Calculated properties

| Formula | Space group | System | Functional | Result | observed |
|---|---|---|---|---|---|
| RbNbTeO6 | Imma | - | HSE06 | calculated Eg^dir 4.41 eV | - |
| Ca2Pb3O8 | C2/m | - | r2SCAN | magnetization M 0.00 μ_B/atom | - |
| ZnTa3Te6 (zinc tantalum telluride) | P6_322 | - | r2SCAN | mass density 8.87 g/cm3; E_compound − E_competing phases 130 meV/atom; E_coh 4.22 eV atom⁻¹; DOS at EF 0.36 per eV per atom | - |
| Al4CO4 | Cmc2_1 | - | HSE06 | calculated Eg^dir 5.31 eV | - |
| GdSb17As6TeS35 | P1 | - | r2SCAN+rVV10 | mass density 4.42 g/cm3; E_compound − E_competing phases 28 meV/atom; E_coh 3.34 eV atom⁻¹ | - |
| PdTi16V7O40 (palladium titanium vanadium oxide) | P-1 | - | r2SCAN+U | mass density 4.50 g/cm3; E_compound − E_competing phases 58 meV/atom | - |
| Co2PdTe6 | P-31m | (0001) surface, no spin | r2SCAN+rVV10 | workfunction 5.04 eV | - |
| 2H-LiNbS2 | P63/mmc | - | HSE06 | calculated Eg^dir 1.99 eV; calculated Eg^SOC 1.14 eV | - |
| LuPaO4 (lutetium protactinium oxide) | R-3m | - | HSE06 | calculated electronic band gap 4.97 eV | - |
| AgF (silver fluoride) | P6_3/mmc | - | r2SCAN | cell volume per atom 14.2 Å³/atom | AgF (Fm-3m): volume 14.89 Å³/atom (diffraction) |
| rocksalt ScAs | - | NM calculation | r2SCAN | calculated electronic band gap 0.00 eV | ScAs (Fm-3m): band gap 0 eV (metallic, no gap) |
| TaW2Mo2 | I4/mmm | - | r2SCAN | E_f -0.12 eV atom⁻¹ | - |
| Lu2Zn6Th2O6S7 | P-4m2 | - | HISS | calculated HISS band gap 4.00 eV; calculated Eg^dir − Eg (HISS) 0.03 eV | - |
| AgHg2BSe4 | I-4 | - | HSE06 | calculated Eg^dir 0.67 eV | - |
| Hf6TlB8Bi3 | P-6m2 | - | r2SCAN+rVV10 | magnetization M 0.00 μ_B/atom | - |
| PbSi31 | I-43m | - | an optimally tuned hybrid (PBE-based) | optimally tuned short-range exact-exchange fraction 20.5 %; second central moment of the Wannier function used in the tuning procedure 1.89 Å² | - |